Simulation summary

Formula; Symmetry; Case; Functional; Remark; Result; experiment
LaCo2Ga2; I4/mmm; -; HSE; -; formation enthalpy -0.21 eV/atom; -
YGa3O6; R3; -; r²SCAN; -; "polycrystalline shear wave velocity 3.560 km s⁻¹; θD from elastic constants 538.9 K"; -
AuS2Br; #20; -; rev-vdW-DF2; -; calculated direct band gap 0.923 eV; -
Ta3NbW4; #65; -; PET-MAD-S 1.6 (machine-learned potential); without LO-TO splitting; highest optical phonon frequency at Γ 198 cm^-1; -
Zr4CN; #65; +1% biaxial strain parallel to (010); PET-OMAD-S (machine-learned potential); -; "strain-induced change in total energy 3.363 meV atom⁻¹; average in-plane normal stress (+ tensile, − compressive) 3.418 GPa"; -
TiAs2O6F2; #164; -; GGA-PBEsol; doubtful: it includes the strain energy of another functional's geometry; formation enthalpy -1.90 eV/atom; -
potassium hexafluoroiodate(V); #148; -; GGA-PBEsol; -; average volume per atom 16.5 Å³/atom; -
Si3C; #115; -0.8% biaxial strain parallel to (001); M06-SX; -; N(E) within ~0.2 eV of EF 0.068 states/eV per atom; -
rubidium aluminate; #122; -; mBEEF; -; average volume per atom 15.7 Å³/atom; RbAlO2 (Fd-3m): volume 15.47 Å³/atom (diffraction)
AuSn2; #166; -; r²SCAN+rVV10; -; calculated band gap 0.00 eV; AuSn2 (Pbca): band gap 0 eV (a metal, no gap)
δ′-NbN; P63/mmc; +1% biaxial strain in the (11-20) plane, other dimensions held; r²SCAN; -; "N(E) within ~0.2 eV of EF 0.187 states/eV per atom; ⟨vF⟩ 4.276 10⁵ m/s; strain-induced change in total energy 5.245 meV atom⁻¹; average in-plane normal stress (+ tensile, − compressive) 7.648 GPa"; -
In4P3Sb; #25; keeping the In4As3Sb lattice; HSE; -; lowest zone-center optical phonon frequency (negative if imaginary) 52.01 cm^-1; -
Sc3CuIn3Si2; #189; -; BEEF-vdW; -; formation enthalpy -0.34 eV/atom; -
Sc4ZrTiIn6; #139; -; r²SCAN; doubtful: two programs disagree under PBEsol; N(E) within ~0.4 eV of EF 0.575 states/eV per atom; -
Pb2FeNbO6; #225; -; r²SCAN; not the ground state; highest zone-center phonon frequency of the computed cell 812.1 cm^-1; -
Ga2SeS2; #8; -; PET-MAD-S 1.6 (machine-learned potential); -; formation enthalpy -0.79 eV/atom; -
D022 VNi3; -; -; PBEsol+DMFT; -; "largest long-lived d-shell local moment in the paramagnetic state 0.242 μB; highest instantaneous on-site magnetic moment of the d electrons 1.908 μB; quasiparticle mass enhancement 1.411"; -
SnPtO4; #10; -; DFT-LDA; -; me* 1.80 mₑ; -
Mg3BeSeTe3; #25; -; GGA-PBEsol; -; "lowest zone-center optical phonon frequency (negative if imaginary) 49.44 cm^-1; relative permittivity εr (electronic contribution, averaged over directions) 5.905; orientationally averaged refractive index in the long-wavelength limit 2.430"; -
TiSi2C3; #156; uniaxial [0001] strain of -3%; PET-OMat-S (machine-learned potential); -; "strain-induced change in total energy 12.20 meV atom⁻¹; uniaxial stress (tension positive) -11.24 GPa"; -
Lu2C3N6; #167; uniaxial [1-100] strain of +1.6%; HSE; -; calculated direct band gap 5.500 eV; -
Pb3SnSe3S; Cm; -; WC; doubtful: it includes the strain energy of another functional's geometry; mixing energy relative to Pb3SnS4 and Pb3SnSe4 in the C2/m structure 5.980 meV atom⁻¹; -
ScGa2AlN4; #25; uniaxial [100] strain of +2%; r²SCAN; -; average volume per atom 12.0 Å³/atom; -
KBa2SbO; #123; -; GGA-PBEsol; -; calculated direct band gap 0.222 eV; -